Simulation summary

Within SOGGA, a neutral carbon interstitial (Cᵢ) in Mo₈NbW₂ [#12] (33-atom cell, from the pure elements) (remark: doubtful: it includes the strain energy of another functional's geometry) is found to have a defect formation enthalpy ΔHf of 0.91 eV.
In₂PdPt₂SnY₃(010) [#38] (13.3 Å film) was studied in optB88-vdW, where its workfunction equals 3.25 eV.
Within HISS, In₂S₃(100) [#11] (12.4 Å film) is found to have a theoretical band gap of 2.35 eV. Experimentally, bulk In2S3 (I41/amd) has a band gap of 2.12 eV (powder, optical characterisation).
A neutral La vacancy (20-fold site) in La3Ag2Al7 [R-3m] (48-atom cell, from the pure elements) was studied in MS1 (remark: doubtful: it includes the strain energy of another functional's geometry), where its defect formation enthalpy ΔHf equals 3.49 eV.
AuCuSi₂Sr [#119] was studied in HSE, where its theoretical band gap equals 0.00 eV.
A neutral oxygen-site vacancy (V(O)) in AcO₆ScTe [#149] (27-atom cell) was studied in LDA, where its theoretical max. energy gap near EF equals 2.288 eV and its theoretical energy gap between occupied and unoccupied states equals 2.288 eV.
AgAu₄Mn [#123] was studied in MACE-MPA-0 (machine-learned potential) (remark: not the ground state), where its minimum optical phonon frequency ω_min at the Γ point (imaginary modes negative) equals 51.39 cm-1.
Sn2Ge2SeTe3 [Cm] was studied in GGA-PBEsol, where its formation energy equals -0.22 eV atom⁻¹.
Sn substituting for Ag in L12 Pt3Ag [Pm-3m] (1 in 8) was studied in AM05+SOC, where its density of states within about 0.4 eV of the Fermi energy equals 0.906 states/eV per atom.
A neutral antimony-site vacancy (V(Sb)) (next to 4 Al) in Al₅In₃P₆Sb₂ [#8] (48-atom cell) was studied in GGA-PBEsol (remark: doubtful: it relaxed to a cell whose proportions differ from the given one's by over 8%), where its density of states within about 0.4 eV of the Fermi energy equals 0.090 states/eV per atom.
As₂Mg₂Sr [#164] was studied in HSE, where its theoretical band gap equals 1.96 eV.
CHf₂Zn(101̄0) [#194] (8.4 Å film) was studied in LDA, where its workfunction equals 3.41 eV.
A (112̄0)-oriented film of AsISr₂ (about 9 Å thick (on the ordered crystal's own axes), with Sb for the outermost As) was studied in r²SCAN, where its valence band maximum below the vacuum level equals 3.84 eV.
Within LDA, C₂KRb [#62] is found to have an electron effective mass of 1.18 m0.
The (11-20) surface of Ti3MoC4 [R-3m] (7.6 Å film) was studied in r2SCAN+rVV10, where its specific surface energy equals 3.80 J/m².
Within HSE, the (10-11) surface of SrRu2O6 [P-31m] (6.8 Å film) (remark: doubtful: it includes the strain energy of another functional's geometry) is found to have a specific surface energy of 0.24 J/m².
A neutral zinc-site vacancy (V(Zn)) (site 3 of 4) in CdSe₂TeZn₂ [#8] (36-atom cell, from the pure elements) was studied in WC (remark: doubtful: it includes the strain energy of another functional's geometry), where its defect formation enthalpy ΔHf equals 2.72 eV.
Within HSE12s, the (110) surface of Y5Pd4In [P4/mmm] (9.9 Å film) (remark: doubtful) is found to have a density of states within about 0.2 eV of the Fermi energy of 0.613 states/eV per atom.
Within r²SCAN, a freestanding sheet of Br₆Ge₂Pb [#12] (2 layers) is found to have a valence band maximum below the vacuum level of 6.77 eV.
Within r²SCAN, an oxygen substitutional on nitrogen (O(N)) (site 3 of 3) in AlMg₂N₄Ta [#31] (1 in 16) is found to have a lattice constant a of 6.641 Å, a b of 5.790 Å, a unit-cell parameter c of 5.135 Å, an average distance from the impurity site to the 4 nearest atoms of 2.044 Å and an atomic volume change ΔΩ/Ω0 of 0.082 %.
Ag₂IrZn₈(001) [#71] (11.3 Å film) was studied in r²SCAN, where its specific surface energy equals 1.02 J/m².
SrCuNiF6 [C2] was studied in MACE-MPA-0 (machine-learned potential), where its cell volume per atom equals 14.7 Å³ per atom.
A gold substitutional on rhodium (Au(Rh)) in Cu₃Mg₄Rh [#123] (1 in 4) was studied in PET-OMat-S (machine-learned potential), where its energy of substitution equals -0.15 eV.
Ni₂O₄Sn [#227] was studied in MACE-MPA-0 (machine-learned potential), where its Poisson's ratio νH in the Hill approximation equals 0.359, its polycrystalline longitudinal sound velocity equals 6.254 km/s, its transverse elastic wave velocity in the polycrystal equals 2.934 km/s and its elastic Debye temperature θD equals 436.9 K.
CaBiSbO6 [P312] was studied in MACE-MPA-0 (machine-learned potential), where its formation energy equals -1.79 eV atom⁻¹.
Within GGA-PBEsol, Mn substituting for Na (site 2 of 2) in Na2YInI6 [R3] (1 in 6) is found to have a net spin magnetisation per cell of 4 μ_B and a largest atomic spin magnetic moment of 3.931 μ_B.
Ge₂NiPtTi₂ [#115] was studied in r2SCAN+rVV10, where its theoretical max. energy gap near EF equals 0.436 eV and its theoretical energy gap between occupied and unoccupied states equals 0.436 eV.
Within r²SCAN, Ca3Pd4Al4 [I-42m] is found to have a lattice constant a of 7.717 Å and a unit-cell parameter c of 7.716 Å.
Within HSE, the (010) surface of CaH2F4 [Fddd] (12.6 Å film) is found to have a theoretical minimum direct energy gap of 9.207 eV.
Within HSEsol, Cd₂Hg₂Te₅Zn [#119] is found to have a theoretical minimum direct energy gap of 0.721 eV.
Within HSE, CrMoN₄Ti₂(112̄0) [#156] (5.6 Å film) is found to have a net magnetization of 0.25 μB/atom.
Within GGA-PBEsol, GeS₂ [#7] is found to have a lattice constant a of 6.796 Å, a b of 22.56 Å, a unit-cell parameter c of 6.797 Å and a β (conventional cell) of 107.5 degrees.